Calculated properties

Ba2Mg4P2SbAs (I4mm, no. 107) | SevenNet-l3i5 (machine-learned potential) | wavenumber of the lowest-lying optical phonon at the Brillouin zone centre (negative if imaginary): 55.50 cm⁻¹
CrNi2Ag (P4/mmm, no. 123) | hybrid DFT (HSE06) (remark: without LO-TO splitting) | highest-frequency Γ mode without LO–TO splitting: 296 cm⁻¹
SrLi2 (P6/mmm, no. 191) | hybrid DFT (HSE06) | density of electronic states g(E) within roughly 0.2 eV on either side of the Fermi level: 0.545 states/eV per atom | Fermi velocity averaged over the Fermi surface: 6.916 10⁵ m/s
ZrRh2 (Fd-3m, no. 227) | DFT-LDA | density of electronic states g(E) within roughly 0.2 eV on either side of the Fermi level: 1.057 states/eV per atom
Zr2CN (R-3m, no. 166) | DFT (PBEsol) | unit cell dimension a: 3.265 Å | unit-cell parameter c: 15.99 Å | mass density: 7.037 g/cm³ | average nearest-neighbor distance ⟨d_NN⟩: 2.306 Å
Ta8MnMo (P-1, no. 2), at 7.5 GPa | rev-vdW-DF2 | density of electronic states g(E) within roughly 0.2 eV on either side of the Fermi level: 0.879 states/eV per atom
GaVO4 (F-43m) | DFT (PBEsol) | volume: 22.3 A^3/atom
Mn4ZnAl (Cmmm, no. 65) | DFT (r2SCAN) (remark: doubtful: the reference from which the result counts may be unsound) | ΔH_f: 0.17 eV atom⁻¹
chalcopyrite MgSiAs2 (I-42d, no. 122) | WC | computed energy band gap: 1.11 eV; vs experimental value: band gap = 1.83 eV
PtPdNi2Si2 (P4mm, no. 99), uniaxially strained by -0.8% along [001] | DFT (r2SCAN) | unit cell dimension a: 3.553 Å | unit-cell parameter c: 5.972 Å | mass density: 10.46 g/cm³ | average nearest-neighbor distance ⟨d_NN⟩: 2.312 Å | d_min(Pt–first shell): 2.361 Å | longest Pt–neighbour distance in the first coordination sphere: 2.996 Å
CaScZn4 (Pmmm) | hybrid DFT (HSE06) | volume: 19.4 A^3/atom
HfTiSi2S8 (I-4m2, no. 119), under uniaxial strain of -2.25% in the [100] direction, other dimensions fixed | DFT (PBEsol) (remark: without LO-TO splitting) | highest-frequency Γ mode without LO–TO splitting: 615 cm⁻¹
In6P3SbAs2 (Cm, no. 8) | MACE-MPA-0 (machine-learned potential) (remark: without LO-TO splitting) | highest-frequency Γ mode without LO–TO splitting: 303 cm⁻¹
KAuSe2O8 (P-1, no. 2), lattice fixed to that of RbAuSe2O8 | WC | computed energy band gap: 1.95 eV
TiOsGa2 (F-43m, no. 216) | DFT (PBEsol) | ΔH_f: -0.22 eV atom⁻¹
BaLuO6I (P312, no. 149), +1% isotropic strain within the (0001) plane | DFT (PBEsol) | wavenumber of the lowest-lying optical phonon at the Brillouin zone centre (negative if imaginary): 71.25 cm⁻¹